crystal & space group & case & theory & cell volume per atom [Å^3/atom] & measured \\
\hline
ordered Mg0.25Cd0.75Te & I-42m, #121 & +1.5% biaxial strain in the (110) plane & DFT (r2SCAN) & 35.4 & - \\
Zr2MnZn & P4/mmm, #123 & at 2.5 GPa & DFT-PBEsol & 16.3 & - \\
SrCu2Se4 & I4_1/a, #88 & +3.6% biaxial strain in the (001) plane & optPBE-vdW & 26.3 & - \\
In2SnGeTe4 & P2/m & - & DFT-PBEsol & 28.8 & - \\
NaGaS2 & I-42d, #122 & - & vdW-DF3-opt2 & 22.6 & - \\
Sc4TiCd5 & P4/mmm, #123 & - & DFT (r2SCAN) & 21.2 & - \\
BaMgSi & P6_3/mmc, #194 & - & DFT (r2SCAN) & 30.7 & BaMgSi (P4/nmm): volume 27.88 Å³/atom (diffraction) \\
MgY2 & I4/mmm, #139 & - & r²SCAN+SOC & 29.7 & - \\
Rb2LiAuH6 & I4/mmm, #139 & - & DFT (r2SCAN) & 16.0 & - \\
Ba2GaBi2 & Cmc2_1, #36 & - & PET-MAD-S 1.6 (machine-learned potential) & 40.3 & - \\
KHBr2 & R-3m, #166 & - & DFT (r2SCAN) & 36.4 & - \\
RhPt3 & Pm-3m, #221 & -1.2% biaxial strain in the (001) plane & DFT-PBEsol & 14.5 & - \\
ordered TiS1.5Te0.5 & P3m1, #156 & - & vdW-DF3-opt2 & 20.6 & - \\
Li4ZrS4 & I-42m, #121 & - & OFR2 & 21.3 & - \\
21H-SiC & P3m1 & -3% biaxial strain in the (0001) plane & EDIP (force field) & 9.9 & unstrained SiC (R3m): volume 10.33 Å³/atom (diffraction) \\
BaGd2NiO5 & Immm, #71 & - & PET-OMat-S (machine-learned potential) & 14.4 & volume 14.07 Å³/atom (diffraction) \\
CsBaTeF & P4/nmm & - & hybrid DFT (HSE06) & 34.5 & - \\
RhC6N6H3 & P-31m, #162 & -1.2% biaxial strain in the (0001) plane & PET-OMat-S (machine-learned potential) & 13.8 & - \\
LaEuTi2O6 & P4/mmm, #123 & - & DFT-PBEsol & 11.8 & - \\
SrLa2SnO6 & R-3 & - & SCAN & 15.6 & - \\
silicon tetrafluoride (SiF4) & I-43m, #217 & - & vdW-DF-cx & 16.2 & volume 15.83 Å³/atom (diffraction) \\
ordered Cu3VS2Te0.5Se1.5 & Cm, #8 & +0.5% biaxial strain in the (001) plane & SevenNet-0+D3(BJ) (machine-learned potential) & 20.1 & - \\
Ba2Cu4Sn3Bi & P-4m2, #115 & -2% biaxial strain in the (100) plane & DFT (r2SCAN) & 23.6 & - \\
CaCrRh2 & P4/mmm, #123 & - & DFT (r2SCAN) & 16.4 & - \\